Computed values

Crystal	Symmetry	Case	Functional	Remark	Result	lab value
BiSbS₃	-	freestanding sheet	rev-vdW-DF2	-	ionization potential 6.2 eV	-
Ga₅AlN₆	P3m1	-	MACE-MPA-0 (machine-learned potential)	-	cell volume per atom 12 A^3/atom	-
RuCo₃	C2/m	-	DFT (LDA)	-	magnetization M 0.7 μB per atom	-
SiSe2	Ibam	+1.5% biaxial strain in the (100) plane	DFT (LDA)	-	cell volume per atom 27 A^3/atom	unstrained SiSe2 (Ibam): volume 28.25 Å³/atom (diffraction)
silicon diphosphate	P6₃/m	+1.5% isotropic strain within the (0001) plane	DFT-PBEsol	-	computed electronic band gap 5.9 eV	-
Hf₂GeO₆	Immm	-	SevenNet-l3i5 (machine-learned potential)	-	formation enthalpy -2.6 eV per atom	-
Li4Mg2PbSn	R-3m	-3% uniaxial strain along [0001]	DFT-PBE	-	mean transverse strain ε_trans 0.119 %	-
Ba₂Ag₂CSe	P6̄m2	-	TPSS	doubtful: it includes the strain energy of another functional's geometry	formation enthalpy -0.1 eV per atom	-